YCu4In (space group F-43m) / PBEsol / v_L (polycrystal) 4.813 km s⁻¹ / polycrystalline transverse sound velocity 2.612 km s⁻¹ / Debye characteristic temperature from elastic data 350.9 K; vs experiment: Debye temperature = 330 K (calorimetric, relaxation calorimetry)
BeO2 (space group Pa-3), -1% biaxial strain in the (001) plane / PET-OMAD-S (machine-learned potential) / strain-induced change in total energy 1.514 meV/atom / average in-plane stress (tensile positive) -3.859 GPa